Q: What does r2SCAN+D3(BJ) give for MgO (#87) (remark: without LO-TO splitting)?
A: The ω_max(Γ) is 692 cm⁻¹.
In the lab, MgO (rocksalt, Fm-3m) shows a highest zone-centre phonon of 396.5 cm⁻¹ (single crystal, 295 K, infrared reflectance).

Q: What does vdW-DF-C09 give for LaRu2GeP (#107)?
A: The V/N is 17.6 A^3/atom.